Calculated properties

1. InNbO₄ (P2₁2₁2): PET-OMAD-S (machine-learned potential) volume 12.1 Å³ per atom [experiment: InNbO4 (P2/c): volume = 11.96 Å³/atom (diffraction)]
2. Ca₆Mg₂O (Fm3̄m): r²SCAN (remark: without LO-TO splitting) top optical phonon 256 cm⁻¹
3. Ti₂CuAl (P4/mmm): HSE06 lowest optical phonon at the zone centre (negative if imaginary) 135.1 cm⁻¹
4. Al2C (P63/mmc): LDA energy of formation -0.01 eV per atom
5. AlB₄N₅ (I4̄), at 8 GPa: BEEF-vdW volume 6.6 Å³ per atom
6. ZrMoN (P4/nmm), at 4 GPa: r²SCAN lattice constant a 3.201 Å, lattice constant c 7.764 Å, density 8.400 g/cm³, mean distance to the nearest neighbour 2.209 Å, shortest distance from N to its first shell of neighbours 2.183 Å, longest distance from N to its first shell of neighbours 2.270 Å
7. HfCu₃Se₃S (R3m): PET-MAD-S 1.6 (machine-learned potential) energy of formation -0.65 eV per atom
8. PbHg₄Te₃Se₂ (C2/m): GGA-PBEsol theoretical band gap 0.00 eV
9. CsYTe2 (P-3m1): rSCAN volume 40.1 Å³ per atom
10. Hg₄MgS₅ (R3m): PET-MAD-S 1.6 (machine-learned potential) energy of formation -0.51 eV per atom
11. Pb₇Se₂Te₅ (C2/m): MACE-MPA-0 (machine-learned potential) shear modulus (Hill average) 20.96 GPa, Young's modulus (Hill average) 53.44 GPa, Poisson's ratio (Hill average) 0.275, longitudinal speed of sound in a polycrystal 2.929 km/s, transverse speed of sound in a polycrystal 1.633 km/s, elastic Debye temperature 167.3 K
12. La7Tl (Fm-3m): GGA-PBEsol density of states within about 0.2 eV of the Fermi level 1.248 states/eV per atom
13. La₂Ir₂Ni (Immm): r²SCAN longest distance from Ni to its first shell of neighbours 2.541 Å
14. LiLaScCd (F4̄3m): HSE06 density of states within about 0.2 eV of the Fermi level 0.973 states/eV per atom, mean Fermi velocity 3.097 10⁵ m/s, shear modulus (Hill average) 20.86 GPa, Young's modulus (Hill average) 54.17 GPa, elastic constant C11 62.07 GPa, elastic constant C12 36.14 GPa
15. Y₄CuZn (P4/mmm), fixed Y₄AgZn cell: r²SCAN density of states within about 0.2 eV of the Fermi level 1.127 states/eV per atom
16. 2H-WSe₂, +1.5% isotropic strain within the (0001) plane: LDA theoretical smallest direct gap 1.312 eV [experiment: unstrained WSe2 (P63/mmc): smallest direct gap = 1.62 eV (300 K, piezoreflectance)]
17. Sc₄Y₃N₇ (R3m): PET-OMat-S (machine-learned potential) bulk modulus 173 GPa
18. Sn₄SiGe₅ (Imm2): GGA-PBEsol density of states within about 0.4 eV of the Fermi level 0.114 states/eV per atom, shear modulus (Hill average) 31.24 GPa, Young's modulus (Hill average) 78.95 GPa, highest zone-centre vibration of the computed cell 344.1 cm⁻¹, energy of mixing from Sn2Si3 and Sn2Ge3 in the Imm2 structure 0.448 meV/atom, Poisson's ratio (Hill average) 0.264
19. Mg₄RhAg (P4/mmm): LDA energy of formation -0.29 eV per atom
20. TiRuNi₂ (P4/mmm): GGA-PBEsol resistivity at 300 K 23.7 μΩ cm
21. Ca₂CdSO₆ (R3̄): HSE06 volume 11.1 Å³ per atom
22. LaRhAl₄Si₂ (P4/mmm): HSE06 lowest optical phonon at the zone centre (negative if imaginary) 93.31 cm⁻¹
23. YTeH (P63/mmc): GGA-PBEsol lowest optical phonon at the zone centre (negative if imaginary) 97.62 cm⁻¹, mean electronic relative permittivity 10.81, long-wavelength refractive index (mean over directions) 3.287
24. MgHg₃ZnTe₅ (R3m), uniaxially strained by -2.4% along [112̄0]: HISS theoretical band gap 0.78 eV
25. HfSc₃Ta₄Ga₄ (I4mm), -4.5% [100] uniaxial strain, lateral dimensions fixed: r²SCAN mean distance to the nearest neighbour 2.691 Å, shortest distance from Sc to its first shell of neighbours 2.713 Å, longest distance from Sc to its first shell of neighbours 2.859 Å
26. Nb₈CuAg₃ (I4mm): GGA-PBEsol density 9.241 g/cm³, mean distance to the nearest neighbour 2.779 Å, lattice constant a 4.673 Å, lattice constant c 18.61 Å, mean distance from Cu to its 9 nearest neighbours 2.787 Å, mean distance from Ag to its 9 nearest neighbours 2.796 Å
27. Zn₈SnGe₃O₁₆ (Cm): r²SCAN+D3(BJ) energy of formation -1.70 eV per atom
28. SiP (P3̄m1), +0.5% isotropic strain within the (0001) plane: rev-vdW-DF2 energy relative to the unstrained cell 0.583 meV/atom, mean in-plane stress, positive in tension 0.916 GPa
29. Cd₂Ge₂AsP₃ (C2), uniaxially strained by -1% along [100]: SG4 theoretical smallest direct gap 0.623 eV
30. CdZr₂Al (P4/mmm): BEEF-vdW bulk modulus 91 GPa
31. In₃AsSb₂ (Pmm2): GGA-PBEsol volume 32.4 Å³ per atom
32. CuGaAl (F4̄3m): MACE-MPA-0 (machine-learned potential) shear modulus (Hill average) 36.03 GPa, Young's modulus (Hill average) 94.87 GPa, elastic constant C11 123.8 GPa, elastic constant C12 67.35 GPa, elastic constant C44 42.40 GPa, Poisson's ratio (Hill average) 0.317